## SiZr2(1 0 1) slab (I4/mcm), 10.3-Å-thick slab
vdW-DF-cx results
electron work function: 3.01 eV

## IrO4Ti (Cmmm)
RPBE results
electronic density of states near the Fermi level (within about 0.2 eV): 0.378 states/eV per atom

## AgCrSe2 (R3m), at a (0001) biaxial strain of +1%
r²SCAN+rVV10 results
largest local magnetic moment (spin contribution): 2.962 Bohr magnetons
measured: unstrained AgCrSe2 (hexagonal delafossite-type, polar R3m): ordered moment 2.53 μB (for Cr, 1.5 K, neutron powder diffraction)

## Al3AsP2 (P3m1)
PBE+D3(BJ) results
electron band mass: 0.33 m₀

## AgH2LiPt (C2/c)
DFT-LDA results
remark: doubtful: the cell and its end members may not have kept one structure
mixing energy relative to PtAg2H2 and PtLi2H2 in the Immm structure: 5.150 meV atom⁻¹

## GeNi2Si(1 0 0) slab (P2_1), 4.5-Å-thick slab
RPBE results
theoretical band gap Eg: 0.00 eV

## InN2Sc(11-20) slab (R-3m), 4.9-Å-thick slab
DFT (PBEsol) results
electron work function: 4.00 eV

## hexagonal Na3P (P63/mmc), (0001) surface, 4.4 Å film
HSE06@PBE results
remark: doubtful: the k-mesh, or the interpolation on it, may be too coarse
theoretical band gap Eg: 1.02 eV